DFT results

With MACE-MPA-0 (machine-learned potential), we obtain for Ti2NbMoSi4 (Pmmm) a frequency of the lowest Γ-point optical mode (negative values denote imaginary frequencies) of -69.11 cm^-1. With PET-MAD-S 1.6 (machine-learned potential), we obtain for LuCu5 (F-43m) a ΔEf of -0.18 eV atom⁻¹. Measurements on LuCu5 (F-43m) find a formation enthalpy of -112.8 kJ/mol (powder, direct synthesis calorimetry). With GLLB-SC, we obtain for CsO2Cl (Cmcm) ((100) biaxial strain, ε = -3%) (remark: doubtful: the differences between the cells may be largely numerical noise or rounding) an orientationally averaged effective hole mass (harmonic average) of 2.582 m_e. Calculations on Co3CuIn2 (P3m1) with optB88-vdW yield a magnetic moment per atom of 0.71 Bohr magnetons per atom. With MACE-MPA-0 (machine-learned potential), we obtain for Cd2Sn3S3Se2 (R-3m) a K0 of 58 GPa. Calculations on ordered Sn2.5Ge0.5N4 (R-3m) with AK13 yield a CBM effective mass of 0.12 m_e. With r2SCAN+rVV10, we obtain for V3C (Pmmn) a density of states within about 0.2 eV of the Fermi energy of 0.552 states/eV per atom. With DFT (r2SCAN), we obtain for Pb4Fe3O8Cl (P4/mmm) (at 6 GPa) a density of states within about 0.4 eV of the Fermi energy of 0.182 states/eV per atom, a spin polarization near the Fermi level of -59.12 % and a maximum atom-resolved spin moment of 4.082 μ_B. In experiments on Pb4Fe3O8Cl (P4/mmm), the ordered moment is 3.94 μB (for Fe, at 10 K, by neutron diffraction, on a powder). Calculations on HfS3 (Cmcm) (+1% biaxial strain in the (010) plane) with HSE06+D3 yield a calculated minimum direct band gap of 1.849 eV, an E_strain of 1.795 meV/atom and an average in-plane stress (tensile positive) of 1.490 GPa. In experiments on HfS3 (monoclinic ZrSe3-type, P21/m), the smallest direct gap is 2.3 eV (nanostructure, UV-vis-NIR absorption). With r2SCAN+D4+SOC, we obtain for HgCu5 (Amm2) a V/N of 12.9 A^3/atom. With vdW-DF2, we obtain for In8Al2P8BiSb (Pm) ((010) biaxial strain, ε = -2%) an E_strain of 6.136 meV/atom and an average in-plane stress (tensile positive) of -1.783 GPa. With DFT (r2SCAN), we obtain for Pb3Zn3S2Te4 (P4mm) a ρ of 6.762 g/cm3, a ⟨dNN⟩ of 2.752 Å, a lattice parameter a of 4.108 Å, a lattice parameter c of 20.26 Å and an average Zn-site bond length (first coordination sphere) of 2.922 Å. Calculations on Ga5As2Sb3 (R3m) (+1.5% biaxial strain in the (0001) plane, other dimensions held) with r2SCAN+D3(BJ) yield a density of states within about 0.2 eV of the Fermi energy of 0.028 states/eV per atom. With DFT (LDA), we obtain for Ni3AgCuGa3 (Pmm2) (at 8 GPa) a density of states within about 0.2 eV of the Fermi energy of 0.464 states/eV per atom. Calculations on C2F6Hg2O6S2 (P-1) (at 1.5 GPa) with rVV10 yield a frequency of the lowest Γ-point optical mode (negative values denote imaginary frequencies) of 37.83 cm^-1. Calculations on LiCaLuF6 (P3) with DFT-PBEsol yield a ΔEf of -3.77 eV atom⁻¹. With r2SCAN+rVV10, we obtain for C12H9NOS2 (P21/c) a V/N of 10.6 A^3/atom. In the lab, it shows a volume of 11.04 Å³/atom (100 K, diffraction). With SOGGA11, we obtain for Ta5CN4 (R-3m) (at 3 GPa) a density of states within about 0.2 eV of the Fermi energy of 0.351 states/eV per atom. With r2SCAN50, we obtain for MgNiSn2O6 (R3) (spins alternating (10-10) planes) a maximum atom-resolved spin moment of 1.843 μ_B and a relative energy E_rel (FM-initialized state taken as zero) of 0.83 meV per Ni atom. With DFT-PBEsol, we obtain for HfZrAg (I4mm) a lattice parameter a of 3.198 Å, a lattice parameter c of 11.86 Å, a ρ of 10.34 g/cm3 and a ⟨dNN⟩ of 2.965 Å. Calculations on BaInAlF6 (P312) with HSE06+BSE yield a binding energy of the lowest Q = 0 exciton of 1.057 eV, an energy of the lowest optically active exciton of 3.981 eV and an index of refraction n at a wavelength of 589 nm accounting for electron-hole attraction of 1.762. Calculations on ordered Sr0.5Ca0.5Mg2O3 (C2/m) ((001) biaxial strain, ε = +1%) with hybrid DFT (HSE06) yield a longest Ca bond length in the first coordination shell of 2.658 Å and a perpendicular strain ε⊥ along the (001) normal of -0.540 %. With DFT (r2SCAN), we obtain for Sc2InGaO6 (R3) (+1.5% uniaxial strain along [11-20]) (remark: doubtful) an orientationally averaged effective hole mass (harmonic average) of 1.948 m_e. With PET-OMat-S (machine-learned potential), we obtain for Nb3MoAl2B2 (P3m1) a ΔEf of -0.39 eV atom⁻¹. Calculations on SnTiSSe3 (Pm) with DFT (r2SCAN) (remark: doubtful: it includes the strain energy of another functional's geometry) yield a ΔEf of -0.84 eV atom⁻¹. With r2SCAN+D3(BJ)-ATM, we obtain for ordered Cd0.375Zn0.625S0.75Te0.25 (P3m1) a CBM effective mass of 0.16 m_e. Calculations on In2Ga2Te3S (Cmcm) with hybrid DFT (HSE06) yield a calculated band gap Eg of 0.32 eV. Calculations on Pb2H3Cl (P-3m1) with HSE06+BSE yield a binding energy of the lowest Q = 0 exciton of 0.200 eV. With DFT-PBEsol, we obtain for LaNi3PtIn6 (Amm2) a density of states within about 0.4 eV of the Fermi energy of 0.453 states/eV per atom. With mBEEF, we obtain for C23H25NO4 (P-1) (at 1 GPa) a calculated minimum direct band gap of 2.112 eV. Calculations on BaBi2O6 (P-31m) (at 7.5 GPa) with MACE-MPA-0 (machine-learned potential) yield a V/N of 16.5 A^3/atom. Calculations on CaGeAs2O8 (C2/m) with DFT (r2SCAN) yield a V/N of 12.5 A^3/atom.